ZnBeVN₃ (Cc) by GW (G0W0 from r²SCAN) -> calculated band gap 2.54 eV
TlCuSe (P4/nmm) by HSE06 -> calculated band gap 0.54 eV [measured: TlCuSe (P4/nmm): band gap 0.56 eV (polycrystal, doped, Arrhenius fit of Hall carrier density)]
NaLaNiWO₆ (P2₁/m) by r²SCAN+U -> calculated band gap 3.65 eV
chalcopyrite Ga₂SbAs by HSE06 -> calculated band gap 0.97 eV [measured: GaAs0.5Sb0.5 (alloy, F-43m): band gap 0.81 eV]
V₃TeI₇ (Cm) by r²SCAN+U+rVV10 -> calculated band gap 0.53 eV
MnNiRuGa (F-43m) by r²SCAN+rVV10 -> calculated band gap 0.00 eV
pyrite-type PtBi2 (Pa-3) by HSE06 -> calculated band gap 0.00 eV [measured: band gap 0 eV (β, a metal, no gap)]
AlHTe (R-3) by HSE06 -> calculated band gap 4.12 eV